Calculated properties

According to LDA, an atomically thin sheet of WSe2 (+1.5% uniaxial strain in its plane, at right angles to a shortest lattice vector) has a computed band gap Eg of 0.00 eV.
According to GGA-PBE, ZrNiAl in P-62m has a cell volume per atom of 16.1 Å^3/atom.
At the PBE+SOC level, SnSi2Ge3 in P3m1 (+1.6% uniaxial strain along [1-100]) shows a D(E) averaged from about 0.2 eV below to about 0.2 eV above EF of 0.028 states/eV per atom.
At the GW (G₀W₀@PBEsol) level, ZrSiO4 in F-43m shows a computed band gap Eg of 7.12 eV. Measurements on ZrSiO4 (I41/amd) find a band gap of 7.1 eV (estimate from synchrotron-excited luminescence spectra).
According to GGA-PBEsol, an atomically thin sheet of Bi5SbTe9 (+0.5% biaxial strain in its plane) (remark: doubtful) has a hole conductivity effective mass (directional harmonic mean) of 1.038 m_e.
At the CHGNet 0.3.0 (machine-learned potential) level, LiMg2Mn3O8 in R3m (-2.4% biaxial strain in the (0001) plane) shows an elastic strain energy of 6.760 meV atom⁻¹ and an average in-plane stress (tensile positive) of -4.528 GPa.
According to PET-MAD-S 1.6 (machine-learned potential), TiMoC2 in R-3m (+1.2% uniaxial strain along [0001]) has a cell volume per atom of 10.2 Å^3/atom.
According to rSCAN, Fe3Ni2 in Fmmm (+0.5% biaxial strain in the (001) plane) has a net magnetization of 1.87 μB per atom. In experiments on unstrained Fe0.6Ni0.4 (alloy, Fm-3m), the saturation moment per atom is 1.8 μB (experimental value quoted from Swartzendruber et al.).